Ga5 In1 P6 in No. 8; DFT-PBEsol; density 4.295 g/cm³; mean distance to the nearest neighbour 2.364 Å; lattice constant a 14.48 Å; lattice constant b 3.880 Å; lattice constant c 9.288 Å; β of the conventional cell 105.8 °
Cu1 Ni1 in No. 187; DFT-PBEsol; density 9.396 g/cm³; mean distance to the nearest neighbour 2.468 Å; lattice constant a 2.468 Å; lattice constant c 4.097 Å; shortest distance from Ni to another atom 2.468 Å
Au2S in Pn-3m; DFT-PBE; density 9.377 g/cm³; vs expt.: density 11 g/cm³ (cubic, 298 K)
calomel (HgCl); r²SCAN+D3(BJ); density 7.195 g/cm³; mean distance to the nearest neighbour 2.458 Å; lattice constant a 4.442 Å; lattice constant c 11.04 Å; mean distance from the Cl site to its first shell of neighbours 2.458 Å; vs expt.: density 7.15 g/cm³ (tetragonal, 293 K), a = 4.478, c = 10.91 Å (calomel, 299 K, X-ray diffraction)
Cu1 O3 Sn1 in No. 12; DFT-PBE; density 5.737 g/cm³; mean distance to the nearest neighbour 1.994 Å; lattice constant a 12.71 Å; lattice constant b 3.196 Å; lattice constant c 6.906 Å; β of the conventional cell 108.2 °
Ta2 W3 in No. 69; DFT-PBE; density 17.95 g/cm³; mean distance to the nearest neighbour 2.758 Å; lattice constant a 3.215 Å; lattice constant b 4.605 Å; lattice constant c 22.83 Å; mean distance from the Ta site to its 8 nearest neighbours 2.829 Å
Co3 Ta1 in No. 156, at 5 GPa; DFT-PBEsol; density 12.91 g/cm³; mean distance to the nearest neighbour 2.392 Å; shortest distance from Co to another atom 2.255 Å; vs expt.: Co3 Ta1 (α, Cu3Au type, Pm-3m) at ambient pressure: density 12.25 g/cm³ (X-ray density, metastable phase, X-ray diffraction)
Sc5B2N7 in C2/m; DFT-PBEsol; density 3.783 g/cm³; mean distance to the nearest neighbour 1.820 Å; lattice constant a 11.48 Å; lattice constant b 3.001 Å; lattice constant c 8.805 Å; β of the conventional cell 94.56 °
O8 Si1 Sn1 Ti2 in No. 47; DFT-PBEsol; density 4.989 g/cm³; mean distance to the nearest neighbour 1.902 Å; lattice constant a 2.935 Å; lattice constant b 6.453 Å; lattice constant c 6.510 Å; mean distance from the Ti site to its 6 nearest neighbours 1.961 Å
O8 Ta1 Ti3 in No. 65; DFT-PBE; density 5.650 g/cm³; mean distance to the nearest neighbour 1.986 Å; lattice constant a 6.622 Å; lattice constant b 6.682 Å; lattice constant c 6.012 Å; mean distance from the Ti site to its 6 nearest neighbours 2.000 Å
antiperovskite Fe$_{3}$PdN, +2.4% biaxial strain in the (001) plane; DFT-PBE; density 8.089 g/cm³; mean distance to the nearest neighbour 2.095 Å; shortest distance from N to its first shell of neighbours 1.893 Å; longest distance from N to its first shell of neighbours 1.975 Å; strain normal to the (001) plane -1.847 %
B1 Ga1 In4 N6 in No. 8; DFT-r2SCAN; density 6.778 g/cm³; mean distance to the nearest neighbour 1.870 Å; lattice constant a 5.764 Å; lattice constant b 10.02 Å; lattice constant c 5.294 Å; β of the conventional cell 90.02 °
Au1 F4 Li3 in No. 139; DFT-PBE; density 5.185 g/cm³; mean distance to the nearest neighbour 2.127 Å; lattice constant a 4.537 Å; lattice constant c 9.139 Å; mean distance from the F site to its first shell of neighbours 2.249 Å
Mn3 O1 Sn1 in No. 115; DFT-PBE; density 6.819 g/cm³; mean distance to the nearest neighbour 2.230 Å; lattice constant a 4.036 Å; lattice constant c 4.479 Å; mean distance from the O site to its 6 nearest neighbours 2.093 Å
Al1 In3 N2 P2 in No. 156; DFT-PBEsol; density 5.115 g/cm³; mean distance to the nearest neighbour 2.233 Å; lattice constant a 3.699 Å; lattice constant c 12.64 Å; mean distance from the In site to its first shell of neighbours 2.203 Å
B1 ScS, -0.75% biaxial strain in the (110) plane; DFT-PBEsol; density 3.772 g/cm³; mean distance to the nearest neighbour 2.557 Å; shortest distance from S to its first shell of neighbours 2.557 Å; longest distance from S to its first shell of neighbours 2.575 Å; strain normal to the (110) plane 0.637 %; vs expt.: unstrained ScS (NaCl type, Fm-3m): density 3.66 g/cm³ (298 K)
O4 Si1 Ti1 in No. 186; DFT-PBE; density 1.850 g/cm³; mean distance to the nearest neighbour 1.662 Å; lattice constant a 5.624 Å; lattice constant c 9.171 Å; mean distance from the Ti site to its 4 nearest neighbours 1.810 Å
Ba1 Ge1 in No. 63; DFT-PBEsol; density 5.459 g/cm³; mean distance to the nearest neighbour 3.012 Å; lattice constant a 5.011 Å; lattice constant b 12.02 Å; lattice constant c 4.242 Å; mean distance from the Ge site to its 2 nearest neighbours 2.621 Å; vs expt.: a = 5.057, b = 11.942, c = 4.299 Å (diffraction, on the paper's own axes)
Hf1 S4 Ti1 in No. 156; r²SCAN+D3(BJ); density 4.679 g/cm³; mean distance to the nearest neighbour 2.479 Å; lattice constant a 3.526 Å; lattice constant c 11.69 Å; mean distance from the Ti site to its 6 nearest neighbours 2.446 Å
Ge3 Pb2 Si1 in No. 156; DFT-PBE; density 6.440 g/cm³; mean distance to the nearest neighbour 2.614 Å; lattice constant a 4.017 Å; lattice constant c 24.37 Å; mean distance from the Pb site to its 4 nearest neighbours 3.097 Å
Hf1 O6 Ru1 Sn2 in No. 123; DFT-PBEsol; density 7.937 g/cm³; mean distance to the nearest neighbour 2.144 Å; lattice constant a 3.997 Å; lattice constant c 8.026 Å; mean distance from the Ru site to its 6 nearest neighbours 1.985 Å
Sn2Pb4C3Ge3 in P3m1; rev-vdW-DF2; density 7.737 g/cm³; mean distance to the nearest neighbour 2.525 Å; lattice constant a 3.628 Å; lattice constant c 24.86 Å; mean distance from the Pb site to its first shell of neighbours 2.740 Å
Nb1 Se8 W3 in No. 187; rev-vdW-DF2; density 8.431 g/cm³; mean distance to the nearest neighbour 2.559 Å; lattice constant a 3.338 Å; lattice constant c 26.05 Å; mean distance from the Se site to its 3 nearest neighbours 2.559 Å
S2 Se2 Ta1 W1 in No. 187; PBE+D3(BJ); density 8.409 g/cm³; mean distance to the nearest neighbour 2.502 Å; lattice constant a 3.283 Å; lattice constant c 12.41 Å; mean distance from the W site to its 6 nearest neighbours 2.436 Å
SrAg4As2 in R-3m; DFT-PBE; density 7.399 g/cm³; mean distance to the nearest neighbour 2.785 Å; lattice constant a 4.615 Å; lattice constant c 24.42 Å; mean distance from the As site to its 10 nearest neighbours 3.004 Å; vs expt.: a = 4.556 Å (single crystal, single-crystal X-ray diffraction)
Fe2 Ga1 Sb1 in No. 31; DFT-PBEsol; density 8.564 g/cm³; mean distance to the nearest neighbour 2.465 Å; lattice constant a 3.987 Å; lattice constant b 5.784 Å; lattice constant c 5.099 Å; mean distance from the Fe site to its 10 nearest neighbours 2.615 Å
Cr3 Se4 in No. 12; DFT-PBEsol; density 6.014 g/cm³; mean distance to the nearest neighbour 2.497 Å; lattice constant a 12.95 Å; lattice constant b 3.592 Å; lattice constant c 6.305 Å; β of the conventional cell 117.3 °; vs expt.: density 5.818 g/cm³ (monoclinic, NiAs-related, X-ray density, X-ray diffraction), b = 3.607 Å (diffraction, on the paper's own axes)
LiAl5S8 in F-43m; DFT-PBE; density 2.584 g/cm³; mean distance to the nearest neighbour 2.338 Å; lattice constant a 10.08 Å; mean distance from the Li site to its 4 nearest neighbours 2.322 Å; vs expt.: Li0.5Al2.5S4 (alloy, spinel, Fd-3m): density 2.65 g/cm³ (X-ray density)
Se6 Ti1 W2 in No. 148; rev-vdW-DF2; density 7.918 g/cm³; mean distance to the nearest neighbour 2.543 Å; lattice constant a 5.845 Å; lattice constant c 18.91 Å; mean distance from the W site to its 6 nearest neighbours 2.560 Å
Cu2 Li2 Mo1 S4 in No. 121; DFT-PBE; density 3.606 g/cm³; mean distance to the nearest neighbour 2.354 Å; lattice constant a 5.688 Å; lattice constant c 10.40 Å; mean distance from the Mo site to its 4 nearest neighbours 2.325 Å
Co1 Fe2 Ni1 in No. 139; DFT-PBEsol; density 8.831 g/cm³; mean distance to the nearest neighbour 2.466 Å; lattice constant a 3.546 Å; lattice constant c 6.858 Å; mean distance from the Ni site to its 8 nearest neighbours 2.466 Å
NiP2GeSe6 in C2; rev-vdW-DF2; density 4.785 g/cm³; mean distance to the nearest neighbour 2.325 Å; lattice constant a 6.348 Å; lattice constant b 11.03 Å; lattice constant c 6.911 Å; β of the conventional cell 107.0 °